First-principles data

1. BaZnO2 (R-3m): r2SCAN+D4 (remark: doubtful: it includes the strain energy of another functional's geometry) E_form -2.15 eV/atom
2. trigonal CaLaPtCu (P3m1): vdW-DF-C09 E_form -0.50 eV/atom
3. cubic YAlF₆ (Fm-3m): PET-MAD-S 1.6+D3(BJ) (machine-learned potential) incompressibility 97 GPa
4. rhombohedral molybdenum(IV) sulfide, +1.5% uniaxial strain along [11-20]: BEEF-vdW softest optical mode frequency at q = 0 (negative if unstable) 270.9 1/cm
5. tetragonal PtRhCuAl (P4₂/mmc): PBEsol near-Fermi-level density of states (DOS, window half-width ≈ 0.2 eV) 0.497 states/eV per atom, G_VRH 79.70 GPa, Hill-averaged Young's modulus 213.2 GPa, elastic stiffness c11 367.1 GPa, elastic stiffness c12 106.1 GPa, elastic stiffness c13 183.8 GPa
6. orthorhombic VAlB (Cmcm): LDA near-Fermi-level density of states (DOS, window half-width ≈ 0.2 eV) 0.619 states/eV per atom
7. AlSnS2 (R-3m): PBEsol elastic stiffness c13 19.46 GPa, elastic stiffness c33 227.7 GPa, elastic stiffness c44 8.64 GPa, direction-averaged ωp 4.368 eV, ħω_p,ab 4.837 eV, Drude plasma frequency for light polarized along c 3.234 eV
8. orthorhombic CaMg₂SeS₂ (Immm): PBEsol longitudinal sound speed in the polycrystalline material 6.218 km s⁻¹, transverse elastic wave velocity in the polycrystal 3.672 km s⁻¹, Debye temperature from elastic constants 445.1 K
9. hexagonal In₃PAs₂ (P6₃mc): r2SCAN hole effective mass (harmonic mean over directions) 0.086 m₀
10. Mo3Si4 (I4/mmm): r2SCAN basal-plane ρe-ph at 300 K 36.09 μΩ-cm, c-axis electron-phonon resistivity at 300 K 40.29 μΩ-cm, total EPC strength λ 0.185, mean free path of electrons at 300 K 10.46 nm
11. cubic MgRh₃B (Pm-3m): LAK cell volume per atom 14.1 Å3/atom
12. trigonal TiSiC₂ (P3m1): PET-OMat-S (machine-learned potential) softest optical mode frequency at q = 0 (negative if unstable) 190.9 1/cm
13. TiRh4Zn2Al (P4/mmm): PBEsol ρ(300 K) 6.9 μΩ-cm
14. orthorhombic Ag₂ZnSnS₂Se₂ (Fmm2): r2SCAN+rVV10 computed minimum vertical band gap 0.210 eV
15. rhombohedral PbSnSSe (R3m), +1.6% uniaxial strain along [1-100]: vdW-DF2 softest optical mode frequency at q = 0 (negative if unstable) 25.46 1/cm
16. Y4Te3S4 (C2/m), +2.4% shear strain between [100] and [010]: HISS computed energy gap 2.39 eV
17. Cu2ZnSiS2Te2 (C2), -0.75% biaxial strain in the (001) plane: DD-r2SCANH computed minimum vertical band gap 1.832 eV
18. tetragonal Hf₂TiC₃ (I4/mmm): vdW-DF-cx computed energy gap 0.00 eV
19. trigonal GaPbIO₆ (P312), +1% biaxial strain in the (0001) plane: r2SCAN cell volume per atom 14.0 Å3/atom
20. BaS (P63/mmc): HSE06 (remark: doubtful: it includes the strain energy of another functional's geometry) E_form -2.23 eV/atom; vs measured: BaS (Fm-3m): formation enthalpy = -460 kJ/mol (298 K, tabulated standard enthalpy)
21. tetragonal InAsS₄ (I-4): PBEsol (remark: without LO-TO splitting) highest optical phonon frequency at Γ 399 1/cm
22. orthorhombic SrCaMgAsSb (Cmc2₁): HSE06 computed energy gap 1.59 eV
23. MgCd5Te6 (Pm): PBEsol+D3(BJ) cell volume per atom 33.4 Å3/atom
24. rhombohedral InGaAsSb (R3m): r2SCAN E_form -0.27 eV/atom